How well do first-principles methods describe pyrite FeS2?

Shear modulus: calculated: PBE 136 GPa; HSE06 139 GPa; PBEsol 151.8 GPa; BEEF-vdW 128 GPa; optB86b-vdW 141 GPa; r²SCAN+D4 149 GPa; PBE0 140 GPa; revPBE+D3 154 GPa; r²SCAN 145 GPa; revTPSS 143 GPa; PET-OMAD-S (machine-learned potential) 128.6 GPa; B3LYP 119 GPa; LDA 162 GPa; RPBE 128 GPa | lab: 132.5 GPa (pyrite); 125.7 GPa (pyrite, single crystal, 298 K); 125.8 GPa (pyrite)
Density: calculated: r²SCAN+rVV10 5.1 g/cm³; r²SCAN 5.05 g/cm³; PBEsol 5.268 g/cm³; PBE 5.05 g/cm³; LDA 5.394 g/cm³ | lab: 5.02 g/cm³ (pyrite, specific gravity)
C12: calculated: vdW-DF-cx 42.6 GPa; PBE0 14.9 GPa; optB86b-vdW 38.6 GPa; PBEsol 46.19 GPa; B3LYP 14.6 GPa; vdW-DF2 27 GPa; HSE06 15 GPa; MS2 19.7 GPa; BEEF-vdW 27.8 GPa; LDA 51.5 GPa; vdW-DF3-opt2 38.8 GPa; PBE+D3 38.4 GPa; r²SCAN 29.8 GPa; rVV10 33.9 GPa | lab: 31 GPa (single crystal, 300 K); 30.8 GPa (pyrite, single crystal, 298 K)